Simulation summary

pyrite-type magnesium fluoride by MS2 → calculated bandgap 7.58 eV [measured: MgF2 (P42/mnm): band gap = 12.4 eV (reflectance)]
cubic niobium rhodium tin antimonide Nb₄Rh₄Sn₃Sb [#215], -1% biaxial strain in the (111) plane by HSE03 → calculated bandgap 0.00 eV
tetragonal lanthanum cobalt germanide LaCo₂Ge₂ [#139] by SCAN+rVV10 → calculated bandgap 0.00 eV
cubic intermetallic HfAgZn₂ [#216] by r2SCAN → calculated bandgap 0.00 eV
orthorhombic intermetallic SrNiSn₃ [#42] by HSE06 → calculated bandgap 0.00 eV [measured: SrNiSn3 (I4mm): band gap = 0 eV (a metal, no gap)]
cubic nickel lead oxide Ni₂PbO₄ [#227] by r²SCAN+rVV10 → calculated bandgap 0.00 eV
rhombohedral double perovskite Ba₂BiSbO₆, -2% biaxial strain in the (0001) plane by HSE06 → calculated bandgap 2.86 eV
hexagonal tantalum tin selenide TaSnSe₂ [#187], -2.25% uniaxial strain along [1-100] by v2-sregTM → calculated bandgap 0.00 eV
SrCa5P3At3 [Cm], at 6 GPa by HSE06 → calculated bandgap 2.10 eV
BaSrMgB2S6 [Cm], -1% biaxial strain in the (100) plane by HSE06 → calculated bandgap 2.57 eV
cubic ordered Sr₀.₂₅Ca₀.₇₅O [#221] by RS-DDH → calculated bandgap 6.03 eV
tetragonal Cd₂GeTe₄ [#82] by HSEsol → calculated bandgap 1.28 eV
orthorhombic AgAlO₂ (silver aluminate) [#33], +1.5% uniaxial strain along [001] by PBEsol+D3(BJ) → calculated bandgap 0.75 eV [measured: AgAlO2 (Pna21): optical gap = 2.95 eV (at an unstated temperature, on a powder)]
Mg2CdZnTe4 [R3m] by B1WC → calculated bandgap 2.07 eV
Sr2AuP [Fm-3m] by TM → calculated bandgap 0.58 eV
monoclinic Ca₂CdIBr₅ [#8], +1.2% uniaxial strain along [010] by HSE06+D3(BJ) → calculated bandgap 3.76 eV